Computed values

Formula, Symmetry, Case, expt., Method, Remark, Result
chromium nitride, "I4/mmm, tetragonal", -2.4% isotropic strain within the (001) plane, "unstrained CrN (orthorhombic antiferromagnetic, Pnma): ordered moment 2.36 μB (for Cr, neutron diffraction)", PW91, -, density of states within about 0.4 eV of the Fermi level 0.632 states/eV per atom; largest spin moment on one atom 1.856 μB
ordered In0.125Al0.875N, "P4/mmm, tetragonal", +1% isotropic strain within the (001) plane, -, PET-MAD-S 1.6 (machine-learned potential), -, "energy relative to the unstrained cell 2.272 meV/atom; mean in-plane stress, positive in tension 4.003 GPa"
ZrTaW2Mo4, "R-3m, rhombohedral", -, -, PBEsol, -, density 13.12 g/cm³; mean distance to the nearest neighbour 2.729 Å; lattice constant a 4.506 Å; lattice constant c 22.11 Å; mean distance from the Zr site to its 8 nearest neighbours 2.775 Å
cubic strontium titanate, -, -, bulk modulus 174.1 GPa (adiabatic), r2SCAN, -, bulk modulus 191 GPa
Mg4SnSiO8, "F-43m, cubic", -, -, PBE+D3(BJ), doubtful: it includes the strain energy of another functional's geometry, formation energy -2.5 eV/atom
Ba2ZrTiO6, "Pmm2, orthorhombic", -, "Ba2ZrTiO6 (alloy, Pm-3m): band gap 3.3 eV (diffuse reflectance)", HSE06, -, computed band gap 3.9 eV
InScO3, "R32, rhombohedral", sheared by +2.25% between the [1-100] and [0001] axes, -, LDA, -, mean electron effective mass 0.35 m_e
Cd2HgS3, "I-4m2, tetragonal", -, -, Stillinger-Weber (force field), without LO-TO splitting, highest zone-center phonon frequency 376 cm-1